Calculated properties

MS1 predicts that a (010)-oriented film of CrIrNi (about 8 Å thick (on the ordered crystal's own axes), with Mn for the outermost Cr) (remark: doubtful) has a work function of 5.0 eV.
r²SCAN predicts that Sr₂CdAs₂ (space group Cmc2₁, No. 36) has a lattice constant a of 4.462 Å, a lattice constant b of 16.96 Å and a lattice constant c of 7.667 Å. In experiments on it, a = 4.446, b = 16.904, c = 7.588 Å (single crystal, single-crystal X-ray diffraction, on the paper's own axes).
r2SCAN+D3(BJ) predicts that OsO2BrCl (space group Fmm2) has an energy of mixing from OsO2Cl2 and OsO2Br2 in the I4/mmm structure of 0.448 meV/atom.
PBEsol predicts that NiInSn (space group F4̄3m, No. 216) has a density of states within about 0.4 eV of the Fermi level of 0.415 states/eV per atom and an energy of mixing from NiSn2 and NiIn2 in the Fm-3m structure of -30.04 meV/atom.
PBEsol+DMFT predicts that HfFe₅ (space group F4̄3m, No. 216) has a largest lasting moment of a d shell in the paramagnet of 2.505 μB and a largest instantaneous moment of a d shell of 2.755 μB.
r²SCAN predicts that the (110) surface of MnPdGa2 (space group P4/mmm) (7.9 Å film) has a work function of 4.7 eV.
HSE12 gives a (0001)-oriented surface of Au₂Cu₃ (space group R3̄m, No. 166) (14.3 Å film) (remark: doubtful: it includes the strain energy of another functional's geometry) a surface energy of 1.2 J/m². In the lab, Cu0.6Au0.4 (alloy) shows a mean surface energy of 0.93 J/m² (1123 K).
rev-vdW-DF2 gives a Sb_Ta center (4-fold site) in Ta₅Si₃ (pentatantalum trisilicide) (space group Fmmm, No. 69) (1 in 20) (remark: doubtful: it includes the strain energy of another functional's geometry) a substitution energy of 5.4 eV.